Computed values

MoSbO4 (space group Pna21) / r2SCAN+U (remark: the magnetic order is undecided) / maximum local magnetic moment: 0.51 μB / magnetization: 0.14 T / magnetic energy difference ΔE = E$_{other}$ − E$_{FM}$ (lowest-energy other order): 0.0 meV per magnetic atom
YHfGe$_{2}$N$_{5}$ (space group P2$_{1}$/c) / r²SCAN / total magnetic moment per atom: 0.00 Bohr magnetons per atom
La$_{8}$MgCo$_{6}$ (space group R$\bar{3}$) / r²SCAN / cell volume per atom: 26.2 Å³ per atom
LaSnTaO$_{6}$ (space group P2$_{1}$/c) / r²SCAN / total magnetic moment per atom: 0.00 Bohr magnetons per atom
Zr$_{2}$Nb$_{4}$Mn$_{7}$ (space group R$\bar{3}$m) / r²SCAN / K$_{0}$: 104 GPa
Mo2SbO6 (space group P42/mnm) / r2SCAN+U / energy gain of the most stable altermagnetic configuration over the lowest non-altermagnetic one: -16.2 meV per magnetic atom
GaTiO$_{3}$ (space group Pnnm) / r2SCAN+U / cell volume per atom: 12.2 Å³ per atom
Ag$_{2}$CdGeO$_{4}$ (space group C2/c) / r²SCAN / cell volume per atom: 13.3 Å³ per atom
Au$_{2}$RuO$_{6}$ (space group I4/mmm) / r²SCAN / cell volume per atom: 12.9 Å³ per atom
Ge2MoN4 (space group Imma) / r²SCAN / cell volume per atom: 10.5 Å³ per atom
La$_{4}$GdO$_{7}$ (space group Cm) / r²SCAN / computed electronic band gap: 0.75 eV
zinc-blende cadmium selenide / r2SCAN+rVV10 / K$_{0}$: 54 GPa; vs expt.: CdSe (wurtzite, P63mc): bulk modulus = 53 GPa
BaMn$_{3}$Se$_{4}$ (space group Cmc2$_{1}$) / r²SCAN / total magnetic moment per atom: 0.00 Bohr magnetons per atom
Ga$_{2}$V$_{4}$O$_{9}$ (space group C2/c) / r2SCAN+U / maximum local magnetic moment: 1.51 μB / magnetization: 0.00 T / magnetic energy difference ΔE = E$_{other}$ − E$_{FM}$ (lowest-energy other order): -12 meV per magnetic atom
AgCo$_{2}$InTe$_{6}$ (space group P2$_{1}$), no spin / r2SCAN+rVV10 / formation enthalpy: -0.17 eV/atom
Y$_{2}$PtP$_{2}$S (space group Pmm2), no spin / r2SCAN+rVV10 / formation enthalpy: -1.56 eV/atom